First-principles data

formula  symmetry  system  functional  remark  result  lab value
ZnGa2SnN4  Pm, No. 6  -  r²SCAN  -  lattice parameter a 5.349 Å; unit cell dimension b 3.282 Å; c-axis length 5.660 Å; crystal density 6.343 g/cm^3; average distance from each atom to its closest neighbor 1.961 Å; lattice parameter β (conventional cell) 90.02 deg  -
PtSn4-type IrSn4  -  -2% uniaxial strain along [001]  r²SCAN  -  lattice parameter a 6.376 Å; unit cell dimension b 11.69 Å; c-axis length 6.178 Å; crystal density 9.619 g/cm^3; average distance from each atom to its closest neighbor 2.750 Å; shortest Ir–neighbor distance in the first coordination shell 2.750 Å  -
Pb5S2SeTe2  I4mm  -  r²SCAN  -  lattice parameter a 4.420 Å; c-axis length 31.96 Å; crystal density 7.628 g/cm^3; average distance from each atom to its closest neighbor 2.937 Å; shortest Se–neighbor distance in the first coordination shell 2.867 Å; maximum distance from Se to its first-shell neighbors 3.126 Å  -
C10H4Br4N2  Cc, No. 9  at 6 GPa  r2SCAN+D3(BJ)  -  lattice parameter a 7.230 Å; unit cell dimension b 19.24 Å; c-axis length 7.511 Å; crystal density 3.267 g/cm^3; average distance from each atom to its closest neighbor 1.341 Å; shortest Br–neighbor distance in the first coordination shell 1.882 Å  C10H4Br4N2 (Cc): a = 8.111, b = 20.376, c = 8.266 Å (110 K, X-ray diffraction, on the paper's own axes)
CoPSe  P21/c, No. 14  +2.4% biaxial strain in the (100) plane  HSE06  -  lattice parameter a 5.724 Å; unit cell dimension b 5.681 Å; c-axis length 5.842 Å; crystal density 6.118 g/cm^3; average distance from each atom to its closest neighbor 2.255 Å; shortest Co–neighbor distance in the first coordination shell 2.221 Å  CoPSe (pyrite-type derivative, Pa-3): density = 6.29 g/cm³ (298 K, high-pressure modification, X-ray density)
Zr3Au  P4/mmm, No. 123  -  r²SCAN  -  lattice parameter a 3.244 Å; c-axis length 8.199 Å; crystal density 9.059 g/cm^3; average distance from each atom to its closest neighbor 3.031 Å  -
Ca2IrZnC  P4/mmm, No. 123  at 15 GPa  r²SCAN  -  lattice parameter a 4.763 Å; c-axis length 3.774 Å; crystal density 6.784 g/cm^3; average distance from each atom to its closest neighbor 2.315 Å; shortest Ir–neighbor distance in the first coordination shell 1.887 Å; maximum distance from Ir to its first-shell neighbors 1.887 Å  -
C2H8ClN5O  P-1, No. 2  -  HSE06+D3  doubtful: two programs disagree under rVV10  lattice parameter a 6.214 Å  -
Ba2SbTaO6  R-3, No. 148  at 6 GPa  r²SCAN  -  lattice parameter a 5.962 Å; c-axis length 14.37 Å; crystal density 7.584 g/cm^3; average distance from each atom to its closest neighbor 2.154 Å  -
Ca2LaPt2PdGa3  Amm2  at 3 GPa  r²SCAN  -  lattice parameter a 4.096 Å; unit cell dimension b 12.33 Å; c-axis length 7.066 Å; crystal density 8.607 g/cm^3; average distance from each atom to its closest neighbor 2.749 Å  -
ordered Mg0.5Cd0.25Hg0.25Te  I-4, No. 82  +1.5% biaxial strain in the (001) plane  HSE06  -  lattice parameter a 6.598 Å; c-axis length 12.80 Å; crystal density 5.196 g/cm^3; average distance from each atom to its closest neighbor 2.817 Å; shortest Mg–neighbor distance in the first coordination shell 2.804 Å; maximum distance from Mg to its first-shell neighbors 2.806 Å  -
Cu7Cd  Fm-3m, No. 225  at 5 GPa  r²SCAN  -  lattice parameter a 7.305 Å; crystal density 9.496 g/cm^3; average distance from each atom to its closest neighbor 2.583 Å; shortest Cu–neighbor distance in the first coordination shell 2.583 Å; maximum distance from Cu to its first-shell neighbors 2.583 Å; volume change -3.171 %  -
Ti3V3MoFe  R-3, No. 148  -  r²SCAN  -  lattice parameter a 7.032 Å; c-axis length 16.09 Å; crystal density 6.480 g/cm^3; average distance from each atom to its closest neighbor 2.408 Å  -
Zr6CuSn  Pm-3, No. 200  -1% uniaxial strain along [111]  r²SCAN  -  lattice parameter a 5.530 Å; crystal density 7.164 g/cm^3; average distance from each atom to its closest neighbor 2.793 Å; shortest Sn–neighbor distance in the first coordination shell 3.099 Å; maximum distance from Sn to its first-shell neighbors 3.115 Å; mean transverse normal strain 0.308 %  -
BaTi4O9  Pmmn, No. 59  -  r²SCAN  -  lattice parameter a 3.795 Å; unit cell dimension b 14.60 Å; c-axis length 6.321 Å; crystal density 4.485 g/cm^3; average distance from each atom to its closest neighbor 1.934 Å  a = 3.797, b = 14.532, c = 6.294 Å (X-ray powder diffraction, on the paper's own axes), density = 4.55 g/cm³ (orthorhombic)
TaNb6WC4  P3m1, No. 156  -  r²SCAN  -  lattice parameter a 3.122 Å; c-axis length 19.70 Å; crystal density 9.691 g/cm^3; average distance from each atom to its closest neighbor 2.182 Å; shortest W–neighbor distance in the first coordination shell 2.135 Å; maximum distance from W to its first-shell neighbors 2.135 Å  -
C22H24S2  P-1, No. 2  at 1.5 GPa  HSE06+D3  -  lattice parameter a 4.328 Å; unit cell dimension b 7.626 Å; c-axis length 12.40 Å; crystal density 1.444 g/cm^3; average distance from each atom to its closest neighbor 1.164 Å; shortest S–neighbor distance in the first coordination shell 1.718 Å  -
MoNi2Zn  P4/mmm  -  r²SCAN  -  lattice parameter a 2.631 Å; c-axis length 7.085 Å; crystal density 9.433 g/cm^3; average distance from each atom to its closest neighbor 2.537 Å  -
Hg3Zn4S3Te4  R3m, No. 160  -  r²SCAN  -  lattice parameter a 4.243 Å; c-axis length 73.77 Å; crystal density 6.365 g/cm^3; average distance from each atom to its closest neighbor 2.532 Å  -
ordered Cs0.5Rb0.5Cu2Cl2I  Pm, No. 6  -  HSE06  -  lattice parameter a 7.637 Å; unit cell dimension b 5.599 Å; c-axis length 8.889 Å; crystal density 4.061 g/cm^3; average distance from each atom to its closest neighbor 2.586 Å; lattice parameter β (conventional cell) 110.9 deg  -
V2InO6  C2/m  -  r²SCAN  -  lattice parameter a 9.439 Å; unit cell dimension b 3.565 Å; c-axis length 6.763 Å; crystal density 5.053 g/cm^3; average distance from each atom to its closest neighbor 1.815 Å; lattice parameter β (conventional cell) 115.4 deg  -
WAlO4  P21/c, No. 14  -  r²SCAN  -  lattice parameter a 5.390 Å; unit cell dimension b 4.528 Å; c-axis length 5.485 Å; crystal density 7.497 g/cm^3; average distance from each atom to its closest neighbor 1.911 Å  WAlO4 (C2/m): density = 7.69 g/cm³ (single crystal)
Pb4GaTaO8  Cmmm, No. 65  at 2 GPa  r²SCAN  -  lattice parameter a 5.547 Å; unit cell dimension b 12.90 Å; c-axis length 5.541 Å; crystal density 10.11 g/cm^3; average distance from each atom to its closest neighbor 2.125 Å; shortest Pb–neighbor distance in the first coordination shell 2.403 Å  -
Ba2CuAuAs2  C2/m, No. 12  -  PBEsol  -  lattice parameter a 19.75 Å; unit cell dimension b 4.399 Å; c-axis length 7.630 Å; crystal density 7.440 g/cm^3; average distance from each atom to its closest neighbor 2.787 Å; lattice parameter β (conventional cell) 112.7 deg  -